{"formula": "YCuOS", "sg": "P4/nmm", "case": "at 5 GPa", "xc": "PBEsol", "lowest zone-centre optic mode frequency (negative when imaginary) [1/cm]": 74.58}
{"formula": "CdZn2SSe2", "sg": "Cm, no. 8", "xc": "r2SCAN+D3(BJ)-ATM", "average high-frequency dielectric constant": 6.161, "long-wavelength index of refraction (isotropic average)": 2.482}
{"formula": "InGa2P2Bi", "sg": "Cm, no. 8", "xc": "PET-OMAD-S (machine-learned potential)", "B0 [GPa]": 58}
{"formula": "cubic rhenium(VI) oxide", "case": "uniaxial strain ε = +1% along [111]", "xc": "WC", "computed electronic band gap [eV]": 0.00, "expt.": "unstrained ReO3 (Pm-3m): band gap = 0 eV (a metal, no gap)"}